crystal; space group; system; method; remark; result; experiment
Sr9YAg4Zn2; P1; close pair; r2SCAN; -; density of electronic states g(E) within roughly 0.4 eV on either side of the Fermi level 0.815 states/eV per atom; -
Pt6CuSb; Fm-3m; bismuth substitutional on antimony (BiSb), 1 in 4; r2SCAN; -; density of electronic states g(E) within roughly 0.4 eV on either side of the Fermi level 0.695 states/eV per atom; -
BaMnP (100); P4/nmm; 3.8 Å film; PBEsol+DMFT; -; "largest long-lived d-shell local moment in the paramagnetic state 2.734 Bohr magnetons; maximum equal-time d-shell moment 3.063 Bohr magnetons"; -
FeCo3Pd2 (11-20); P3m1; 5.2 Å film; PBEsol; -; γ_surf 2.2 J m⁻²; -
La2MnRh4B4; C2/m; -; r2SCAN; -; net magnetization 0.2 μB/atom; -
Mg2Zr2Ti; I4/mmm; neutral Zr interstitial, 65-atom cell; r2SCAN; -; density of electronic states g(E) within roughly 0.4 eV on either side of the Fermi level 0.715 states/eV per atom; -
LaAgO (100); P4/nmm; 10.0 Å film; HSE06; doubtful: it includes the strain energy of another functional's geometry; γ_surf 0.7 J m⁻²; -
ScCr6Ge6 (10-11); P6/mmm; 3.8 Å film; PBEsol; doubtful: the cells may be in different spin or electronic states, so their differences needn't come from the stated change; γ_surf 1.7 J m⁻²; -
TiZn3 (0001); P6_3/mmc; 4.3 Å film; LDA; -; calculated energy band gap 0.0 eV; -
Ba2SnBi2; P4/mbm; neutral missing barium atom (VBa), 30-atom cell; r2SCAN; -; "average outward displacement of the defect's nearest neighbors 0.030 Å; maximum change in position of a host atom 0.156 Å"; -
EuNiGe3; I4mm; (100) surface, 8.6 Å film; PBEsol; -; "average distance from each atom to its closest neighbor 2.472 Å; vertical distance between the film's topmost and bottommost nuclei 6.673 Å; minimum distance between any two atoms 2.254 Å"; -
Au2Cu; -; (001) thin film, about 11 Å thick, with Zn for the outermost Au; PBEsol; -; density of electronic states g(E) within roughly 0.2 eV on either side of the Fermi level 0.308 states/eV per atom; -
CuMnTe2; P-4m2; cadmium substitutional on manganese (CdMn), 25% Cd; MS-B86bl; -; "density of electronic states g(E) within roughly 0.4 eV on either side of the Fermi level 0.549 states/eV per atom; spin polarisation of the electronic states near the Fermi level 34.01 %; maximum spin magnetic moment on a single atom 4.202 Bohr magnetons"; -
Y2CI2; R-3m; -; r2SCAN+D3(BJ); -; V/N 27 Å^3/atom; -
Ni2GaGe2; Pmmn; -; HSE06; -; calculated energy band gap 0.0 eV; -
MgNi; P6_3/mmc; -; r2SCAN; -; density of electronic states g(E) within roughly 0.4 eV on either side of the Fermi level 0.729 states/eV per atom; -
CeIrSb; Pnma; -; HSE06; doubtful: it includes the strain energy of another functional's geometry; formation energy per atom -1.1 eV atom⁻¹; -
MnFeSn4; I422; -; HSE06; -; net magnetization 0.9 μB/atom; -
Ir5RhSn8; P1; -; SevenNet-0 (machine-learned potential); -; "shear sound speed (polycrystalline) 1.555 km/s; Debye characteristic temperature from elastic data 191.2 K"; -
CsKHf2Te4; Pm; -; BEEF-vdW; -; V/N 34 Å^3/atom; -
SnGe2Si7; Imm2; gallium substitutional on silicon (GaSi) (site 4 of 7), 1 in 35; r2SCAN; doubtful; substitutional energy 0.2 eV; -
Mg2CdHg5Se2Te6; P1; -; r2SCAN; -; enthalpy of mixing ΔH_mix from the Cm end members MgCd3SeTe3 and MgHg3SeTe3 -1.360 meV atom⁻¹; -
CrHfAs2; P-3m1; vanadium substitutional on hafnium, 1 in 8; r2SCAN; -; substitutional energy 1.3 eV; -
Ga8P2As3Sb3; Pm; germanium substitutional on gallium (GeGa) (site 1 of 8), 1 in 16; optB88-vdW; doubtful: it includes the strain energy of another functional's geometry; substitutional energy 1.0 eV; -
Be3Zn4Te7; R3m; bismuth substitutional on tellurium (BiTe) (site 5 of 7), 14.3% Bi; HSE06; -; "calculated largest energy gap near the Fermi level 1.163 eV; calculated gap between the highest occupied and lowest unoccupied levels 0.000 eV"; -
Cs2RbKCd4P4; C2/m; -; PBEsol; -; calculated energy band gap 0.3 eV; -
cuprous oxide (311); Pn-3m; 3.8 Å film; r2SCAN; -; γ_surf 0.9 J m⁻²; -
cubic potassium hexafluoromanganate(IV); -; cesium substitutional on potassium (CsK), 1 in 8; evGW@r2SCAN; -; "calculated largest energy gap near the Fermi level 9.400 eV; calculated gap between the highest occupied and lowest unoccupied levels 9.400 eV"; -
GeP; R-3m; -; HSE06+D3(BJ); doubtful; calculated energy band gap 0.3 eV; GeP (C2/m): band gap 0.9 eV
iridium; P6_3/mmc; -; r2SCAN+SOC; -; V/N 14 Å^3/atom; Ir (Fm-3m): volume 14.15 Å³/atom (diffraction)
AlGa3Se3S2; Cm; -; MACE-MPA-0 (machine-learned potential); -; V/N 22 Å^3/atom; -
Ti3TaNb2Ru6; P-3m1; -; r2SCAN; -; V/N 15 Å^3/atom; -